DFT results

Measurements on LiRhF6 (R-3) find a volume of 12.33 Å³/atom (diffraction). r2SCAN+D3(BJ)-ATM gives LiRhF6 (space group R-3) a mean atomic volume of 11.7 Å^3/atom. LAK gives ordered Ge0.25Si0.75 (space group P3m1) (+1.2% biaxial strain in the (0001) plane) a mean atomic volume of 21.7 Å^3/atom. vdW-DF2 predicts that CsK2I3 (space group P-3m1) has a mean atomic volume of 50.6 Å^3/atom. MS-PBEl gives TiRh2Al (space group P4/mmm) a mean atomic volume of 14.2 Å^3/atom. r2SCAN predicts that Cs4H3Br (space group Pmmm) has a mean atomic volume of 38.2 Å^3/atom. HSE12s predicts that CaLaRu2Sn2 (space group P4mm) (+4.5% biaxial strain in the (001) plane) has a mean atomic volume of 25.9 Å^3/atom. PET-MAD-S 1.6 (machine-learned potential) predicts that InSnBr3 (space group C2/m) has a mean atomic volume of 36.4 Å^3/atom. As measured, unstrained TaS2 (Fmm2) has a volume of 35.06 Å³/atom (diffraction). rev-vdW-DF2 predicts that 3R-tantalum disulfide (space group R3m) (+2% biaxial strain in the (0001) plane) has a mean atomic volume of 19.8 Å^3/atom.